DFT results

Experiment gives bulk GaN (zincblende, F-43m) a band gap of 3.3 eV (0 K).
Q: What does PBE0@PBE give for the zinc blende gallium mononitride(110) surface (F$\bar{4}$3m) (8.0 Å film)?
A: The calculated direct gap E$_g$,dir is 3.500 eV.

Task: estimate the HSE06@PBE result for the K$_4$ZnP$_2$(11$\bar{2}$0) surface (R$\bar{3}$m) (8.5 Å film).
Answer: calculated direct gap E$_g$,dir 0.865 eV

Task: estimate the WC result for the (010) surface of InGaAlP3 (Cm) (4.0 Å film).
Answer: calculated direct gap E$_g$,dir 2.076 eV

Q: What does PBE0 give for the MgInAlO$_4$(11$\bar{2}$0) surface (R3m) (5.0 Å film)?
A: The calculated direct gap E$_g$,dir is 3.832 eV.

Q: What does r²SCAN+rVV10 give for a sheet of PbSn3O4 (Amm2) (2 layers)?
A: The calculated direct gap E$_g$,dir is 1.989 eV.

Q: What does hybrid DFT (HSE06) give for Hg$_2$ZnTe$_3$ (Imm2)?
A: The calculated direct gap E$_g$,dir is 0.576 eV.

When In0.5Ga0.5N (alloy, wurtzite, P63mc) is measured, the band gap is 1.75 eV (film, 295 K, optical absorption).
Q: What does HSE06@PBE give for InGaN$_2$ (Cm)?
A: The calculated direct gap E$_g$,dir is 1.663 eV.

Q: What does PBE+D3(BJ) give for a sheet of BiSbSeTe$_2$ (R3m) (3 layers)?
A: The calculated direct gap E$_g$,dir is 0.308 eV.

Q: What does PBE0@PBE give for the SrSbBr(100) surface (Fdd2) (4.9 Å film) (remark: doubtful: the cells may differ in a second way, such as a distortion that only some of them made, so their differences needn't come from the stated change)?
A: The calculated direct gap E$_g$,dir is 1.512 eV.

Task: estimate the DFT-PBEsol result for antifluorite dirubidium selenide.
Answer: calculated direct gap E$_g$,dir 2.172 eV

Task: estimate the HSE06@PBE result for the (11-20) surface of LuYO3 (P3m1) (3.6 Å film).
Answer: calculated direct gap E$_g$,dir 4.595 eV

Task: estimate the PBE+D3 result for the (010) surface of Li2ZnGeO4 (C2/m) (7.3 Å film).
Answer: calculated direct gap E$_g$,dir 2.430 eV

Q: What does DFT-PBE give for NaBiO$_2$ (C2/c)?
A: The calculated direct gap E$_g$,dir is 1.205 eV.

Measurements on bulk ZnS (4H, P63mc) find a band gap of 3.85 eV.
Q: What does HSE06@PBE give for the 4H-zinc monosulfide(10$\bar{1}$0) surface (10.0 Å film)?
A: The calculated direct gap E$_g$,dir is 3.043 eV.

Task: estimate the HSE06@PBE result for In$_2$AlP$_2$Sb (Imm2).
Answer: calculated direct gap E$_g$,dir 0.949 eV

Q: What does HSEsol give for the zirconium orthogermanate(100) surface (I$\bar{4}$m2) (5.8 Å film)?
A: The calculated direct gap E$_g$,dir is 4.223 eV.

Measurements on GaS (P63/mmc) find a smallest direct gap of 2.92 eV (modulated reflectance at room temperature).
Task: estimate the r²SCAN+rVV10 result for gallium monosulfide (P$\bar{6}$m2).
Answer: calculated direct gap E$_g$,dir 2.088 eV

Q: What does HSE06@PBE give for BiSbS$_3$ (P2$_1$/m)?
A: The calculated direct gap E$_g$,dir is 0.943 eV.

Task: estimate the DFT (LDA) result for the zinc blende SiGe(110) surface (F$\bar{4}$3m) (4.0 Å film, hydrogen-capped).
Answer: calculated direct gap E$_g$,dir 2.062 eV

Task: estimate the DFT-PBE result for a (11-20) film of CsKBr$_2$ (about 7 Å thick, with Na for the outermost Cs).
Answer: calculated direct gap E$_g$,dir 3.755 eV

Q: What does DFT-PBE give for the matlockite-type SrFBr(100) surface (10.4 Å film)?
A: The calculated direct gap E$_g$,dir is 4.167 eV.

Task: estimate the HSE06@PBE result for InGaS$_2$ (P3m1).
Answer: calculated direct gap E$_g$,dir 1.724 eV

Experimentally, BP (F-43m) has a smallest direct gap of 4.25 eV (film, photo- and electroreflectance).
Q: What does DFT (r2SCAN) give for the (110) surface of zinc-blende BP (F-43m) (9.6 Å film)?
A: The calculated direct gap E$_g$,dir is 1.810 eV.

Experimentally, SiO2 (P42/mnm) has an optical gap of 8.75 eV (single crystal, 290 K, optical absorption threshold).
Q: What does hybrid DFT (HSE06) give for silicon(IV) oxide (Pna2$_1$)?
A: The calculated direct gap E$_g$,dir is 7.558 eV.

Experiment gives bulk BaF2 (Fm-3m) a smallest direct gap of 11.0 eV (far-UV reflectance).
Task: estimate the HSE06@PBE result for the cotunnite-type barium difluoride(010) surface (8.2 Å film).
Answer: calculated direct gap E$_g$,dir 7.757 eV

As measured, SrSe (Fm-3m) has a smallest direct gap of 4.47 eV (NaCl type, single crystal, 2 K, direct gap at X point).
Q: What does LAK give for rock salt strontium monoselenide?
A: The calculated direct gap E$_g$,dir is 3.403 eV.

As measured, bulk SiC (3C, F-43m) has a smallest direct gap of 6.0 eV (298 K).
Q: What does DFT (r2SCAN) give for the 3C-carborundum(110) surface (F$\bar{4}$3m) (15.5 Å film, hydrogen-capped)?
A: The calculated direct gap E$_g$,dir is 2.075 eV.

Task: estimate the DFT-PBEsol result for the Mg$_4$ZnO$_5$(110) surface (I4/mmm) (8.5 Å film).
Answer: calculated direct gap E$_g$,dir 2.900 eV

Q: What does HSE06@PBE give for a sheet of CaPb$_3$I$_8$ (P$\bar{3}$m1) (2 layers)?
A: The calculated direct gap E$_g$,dir is 3.549 eV.

Experiment gives bulk AgGaS2 (chalcopyrite, I-42d) a band gap of 2.75 eV.
Q: What does DFT (LDA) give for the (110) surface of chalcopyrite AgGaS2 (I-42d) (8.2 Å film)?
A: The calculated direct gap E$_g$,dir is 1.721 eV.

Q: What does PBE+D3 give for the HgZnTe$_2$(11$\bar{2}$0) surface (R3m) (8.9 Å film)?
A: The calculated direct gap E$_g$,dir is 1.128 eV.

Q: What does hybrid DFT (HSE06) give for the (11-20) surface of Al5P3N2 (R3m) (3.6 Å film)?
A: The calculated direct gap E$_g$,dir is 2.838 eV.